DFT results

Formula, Space group, Theory, Remark, Result, experimental value
NiV2O6 (nickel metavanadate), "P-1, No. 2", HSE06, -, calculated direct gap Eg^dir 3.60 eV; mass per unit volume 4.32 g/cm3; decomposition energy (negative if stable) 33 meV per atom, -
HoTiO3Cl, "C2/m, No. 12", HSE06, 4f levels left out, calculated direct gap Eg^dir 4.94 eV; calculated band gap including spin-orbit coupling 4.89 eV, -
BaPt2P3, "P21/c, No. 14", HSE06, -, calculated direct gap Eg^dir 0.85 eV, -
mullite-type Bi2Fe4O9, -, HSE06, -, calculated direct gap Eg^dir 3.60 eV; mass per unit volume 6.36 g/cm3; decomposition energy (negative if stable) -17 meV per atom, "density = 6530 kg/m³; Bi2Fe4O9 (Pbam): smallest direct gap = 2.8 eV (film, optical)"
GaVF6, "R-3, No. 148", HSE06, -, calculated direct gap Eg^dir 3.77 eV; calculated band gap including spin-orbit coupling 3.73 eV, -
CaMn2F6, "P42/mnm, No. 136", HSE06, -, calculated direct gap Eg^dir 5.44 eV, -
CsAlSe2, "C2/c, No. 15", HSE06, -, calculated direct gap Eg^dir 3.59 eV; calculated band gap including spin-orbit coupling 3.57 eV, -
MgZnSe2, "Pmn21, No. 31", HSE06, -, calculated direct gap Eg^dir 2.98 eV, -
AgGe2Te3, "P-1, No. 2", HSE06, -, calculated direct gap Eg^dir 1.10 eV; calculated band gap including spin-orbit coupling 0.50 eV, -
Ca12Al14O33, I-4, HSE06, -, calculated direct gap Eg^dir 3.17 eV, "Ca12Al14O33 (C12A7, I-43d): band gap = 7.0 eV"
Cs2PdAs2, "Cmcm, No. 63", HSE06, -, calculated direct gap Eg^dir 1.86 eV; calculated band gap including spin-orbit coupling 1.46 eV, -
melilite-type Gd2Be2GeO7, -, HSE06, -, calculated direct gap Eg^dir 6.31 eV; calculated band gap including spin-orbit coupling 6.17 eV, -
Cu2InGaTe4, "I-4, No. 82", HSE06, -, calculated direct gap Eg^dir 1.16 eV; calculated band gap including spin-orbit coupling 0.91 eV, "Cu2InGaTe4 (alloy, I-42d): band gap = 1.27 eV (film, optical absorption)"
rock salt gallium nitride, -, HSE06, -, calculated direct gap Eg^dir 4.14 eV, "GaN (wurtzite, P63mc): band gap = 3.4 eV (at Γ)"
Ag2MgSnTe4, I-4, HSE06, -, calculated direct gap Eg^dir 1.09 eV; calculated band gap including spin-orbit coupling 0.86 eV, -
AgHg2AlTe4, "I-42m, No. 121", r2SCAN+rVV10, -, calculated direct gap Eg^dir 0.54 eV, -
Ag2CdSnTe3S, Cm, HSE06, -, calculated direct gap Eg^dir 0.66 eV, -
rock-salt YN, Fm-3m, HSE06, -, calculated direct gap Eg^dir 1.54 eV; calculated band gap including spin-orbit coupling 1.06 eV; mass per unit volume 5.87 g/cm3; decomposition energy (negative if stable) -306 meV per atom, "smallest direct gap = 1.45 eV (powder, optical absorption edge), band gap = 1.5 eV, density = 5.89 g/cm³ (X-ray density)"
Cu2HgSiS4, "Pmn21, No. 31", HSE06, -, calculated direct gap Eg^dir 1.69 eV; calculated band gap including spin-orbit coupling 1.69 eV; mass per unit volume 5.14 g/cm3; decomposition energy (negative if stable) -30 meV per atom, "density = 5.218 g/cm³ (wurtz-stannite, 300 K, X-ray)"
cubic zinc telluride, -, r2SCAN+rVV10, -, calculated direct gap Eg^dir 1.84 eV, band gap = 2.26 eV (298 K)
Na2ZrSiO5, "P21/c, No. 14", HSE06, -, calculated direct gap Eg^dir 5.74 eV; calculated band gap including spin-orbit coupling 5.74 eV, -
MgGeTeO6, "P-31c, No. 163", HSE06, -, calculated direct gap Eg^dir 4.83 eV; calculated band gap including spin-orbit coupling 4.73 eV, -
B-Ta2O5, C2/c, r2SCAN+rVV10, -, calculated direct gap Eg^dir 3.89 eV, "Ta2O5 (Amm2): band gap = 4.0 eV (powder, diffuse reflectance)"
LaCuTeS, P21/c, r2SCANh, -, calculated direct gap Eg^dir 1.15 eV; calculated band gap including spin-orbit coupling 0.98 eV; mass per unit volume 6.33 g/cm3; decomposition energy (negative if stable) -18 meV per atom, -